Formula  Space group  System  Functional  Remark  Result  experiment
SiN2  Pa-3  substitutional cobalt on the silicon site (CoSi), 1 out of 16  r2SCAN  -  substitution energy E_sub 3.12 eV  -
ordered Mg0.2Hg0.8Se  I-4m2  -  PET-MAD-S 1.6+D3(BJ) (machine-learned potential)  -  volume per atom 28.6 Å^3/atom  -
Zr2NbTi3Ge2Si  Amm2  -  LDA  doubtful: it includes the strain energy of another functional's geometry  mixing enthalpy with respect to P-62m Zr3Ti3Ge2Si and P-62m Nb3Ti3Ge2Si -10.39 meV atom⁻¹  -
Ba2MgAu  R3m  (11-20) surface, 14.2 Å film  vdW-DF-C09  doubtful: it includes the strain energy of another functional's geometry  surface energy 0.72 J/m²  -
LaMnAl3  Pm-3m  neutral aluminum on the lanthanum site (AlLa), 40 atoms per supercell  PBEsol  -  D(E) averaged from about 0.4 eV below to about 0.4 eV above EF 0.408 states/eV per atom  -
Rh2PtIn  I4/mmm  -  r2SCAN+SOC  doubtful: it includes the strain energy of another functional's geometry  E_f -0.25 eV per atom  -
BaSrFe2Rh2P4  C222  -  PBEsol  -  calculated energy band gap 0.00 eV  -
Y2NiGe  -  (010) film, about 8 Å thick (on the ordered crystal's own axes), with Fe for the outermost Ni  PBEsol  -  nearest-neighbor distance averaged over all atoms 2.593 Å; thickness d from the bottommost to the topmost atom 6.274 Å; substituent–host nearest-neighbor distance in the film 2.379 Å  -
HfTi2In  P4/mmm  neutral O interstitial, 32-atom cell, from the pure elements  PBEsol  -  E_f -5.28 eV  -
H2CuSeO5  P-1  substitutional sulfur on the oxygen site (SO) (site 5 of 5), 1 out of 20  PBEsol  -  substitution energy E_sub 2.01 eV  -
beta-InSe  P6_3/mmc  substitutional manganese on the indium site (MnIn), 1 out of 16  r2SCAN+D3(BJ)  -  M_tot per cell 3.999 μB; largest on-site spin moment 4.190 μB  -
BaSrPdAg  F-43m  -  rev-vdW-DF2  -  D(E) averaged from about 0.4 eV below to about 0.4 eV above EF 0.521 states/eV per atom  -
TiNbAu8  P4/m  -  LDA  -  D(E) averaged from about 0.4 eV below to about 0.4 eV above EF 0.828 states/eV per atom; largest on-site spin moment 0.000 μB  -
VHf2TaC4  R-3m  (11-20)-oriented surface, 6.3-Å-thick slab  r2SCAN  -  D(E) averaged from about 0.2 eV below to about 0.2 eV above EF 0.352 states/eV per atom  -
Yb2O2Se  P-3m1  -  HSE06  -  energy at which optical absorption first reaches 10 per micrometre 5.066 eV; reflectance at 589 nm 14.75 %; RI at 589 nm 2.247; optical extinction coefficient at a wavelength of 589 nm 0.000; RI at 193 nm 2.829; optical extinction coefficient at a wavelength of 193 nm 0.762  -
InAl5N5P  P3m1  neutral P-on-Al antisite (site 5 of 5), 48-atom cell  PBEsol  -  D(E) averaged from about 0.4 eV below to about 0.4 eV above EF 0.085 states/eV per atom  -
HfCoSi  P4/nmm  -  PBEsol  -  volume per atom 14.3 Å^3/atom  -
monoclinic GdNbO4  -  (110)-oriented surface, 9.6-Å-thick slab  HSE06  -  calculated energy band gap 4.94 eV  GdNbO4 (C2/c): optical gap = 4.93 eV (from a fit that allows for excitons, at an unstated temperature, by diffuse reflectance, on a powder)
BaAl2S2Se2  Cccm  -  optB88-vdW  doubtful  electron effective mass 0.64 m₀  -
BiBO3  P2_1/c  substitutional phosphorus on the oxygen site (PO) (site 1 of 3), 1 out of 24  PBEsol+D3(BJ)  -  M_tot per cell 1 μB; largest on-site spin moment 0.646 μB  -
Mg2Ge2PSb2As  C2  -  r2SCAN  -  electron effective mass 0.11 m₀  -
Mg2HfTi3O10  Cm  -  SevenNet-0 (machine-learned potential)  -  polycrystalline shear wave velocity 3.685 km s⁻¹; Debye temperature from elastic constants 534.5 K  -
TiSiSb  -  (100) thin film, about 9 Å thick, orientation given in the ordered crystal's axes, with zirconium in place of the outermost titanium  PBEsol  -  vacuum work function 3.99 eV  -
CaZnGa3  I4mm  (100)-oriented surface, 6.2-Å-thick slab  r2SCAN+SOC  -  vacuum work function 4.00 eV  -
Cu3AsSe4  Pmn2_1  neutral selenium interstitial (Se_{i}), 32-atom cell, chemical potentials of the pure elements  r2SCAN  -  E_f 1.69 eV  -
TaRu3Ge2  P4/mmm  (101)-oriented surface, 11.4-Å-thick slab  LDA  doubtful: it includes the strain energy of another functional's geometry  surface energy 2.31 J/m²  -
FeRh3Al2  P4/mmm  substitutional nickel on the iron site (NiFe), 1 out of 4  PET-OMat-S (machine-learned potential)  -  substitution energy E_sub 0.18 eV  -
AgCu8In3  P3m1  neutral missing copper atom (VCu) (site 4 of 4), 36-atom cell, chemical potentials of the pure elements  PBEsol  -  E_f 0.89 eV  -
InGa2P2Sb  Imm2  (010) surface, 6.2 Å film  r2SCAN  -  nearest-neighbor distance averaged over all atoms 2.463 Å; slab thickness d between the centres of the outermost atoms 4.981 Å; shortest nearest-neighbor distance 2.352 Å  -
CaAl4  I4/mmm  (100) surface, 4.3 Å film  r2SCAN  doubtful  D(E) averaged from about 0.2 eV below to about 0.2 eV above EF 0.510 states/eV per atom  -
Ir5In2Sn5  I4mm  substitutional lead on the indium site (PbIn), 1 out of 6  GAM  doubtful: the average over energy may be far from the value at the Fermi level itself, and can even change the other way  D(E) averaged from about 0.4 eV below to about 0.4 eV above EF 0.411 states/eV per atom  -
W2Mo2Co  Cm  (010)-oriented surface, 7.8-Å-thick slab  PBEsol  -  surface energy 3.37 J/m²  -